Computed values

1. Zn5S2Se2Te (space group Imm2), (100) surface, 8.0 Å film: MACE-MPA-0 (machine-learned potential) γ$_{surf}$ 0.27 J/m²
2. (010)-oriented orthorhombic TiSi surface (space group Cmmm), 16.4 Å film: LDA γ$_{surf}$ 1.49 J/m²
3. trigonal GaAlNAs (space group P3m1), neutral Ga-on-N antisite, 36-atom cell: PBEsol density of states within about 0.4 eV of the Fermi energy 0.204 states/eV per atom
4. rhombohedral MgZnSe$_2$ (space group R$\bar{3}$m), In substituting for Zn, 1 in 7: PBE a-axis length 3.878 angstrom, lattice parameter c 19.01 angstrom, average nearest-neighbor distance at the 6-coordinate dopant site 2.797 angstrom, change in cell volume per atom 2.270 %
5. monoclinic Ge$_4$STe$_3$ (space group Cm): HSEsol computed largest energy gap near the Fermi level 0.500 eV, computed E$_{LUMO}$ − E$_{HOMO}$ 0.500 eV
6. beta-Si$_3$N$_4$: PBE a-axis length 7.686 angstrom, lattice parameter c 2.934 angstrom, ρ$_{calc}$ 3.104 g/cm^3, average nearest-neighbor distance ⟨d$_{NN}$⟩ 1.750 angstrom, shortest interatomic distance d$_{min}$ 1.748 angstrom; vs measured: a = 7.606, c = 2.909 Å (β), density 3.19 g/cm³ (β, x-ray diffraction)
7. (11$\bar{2}$0)-oriented wurtzite AlAs surface (space group P6$_3$mc), 8.0 Å film: PBEsol computed smallest valence-to-conduction band gap at the same k-point 1.620 eV; vs measured: bulk AlAs (zincblende, F-43m): smallest direct gap 3.02 eV (300 K, earlier measurement quoted from literature)
8. trigonal FePtNi (space group P3m1): PET-OMat-S (machine-learned potential) E$_f$ -0.07 eV/atom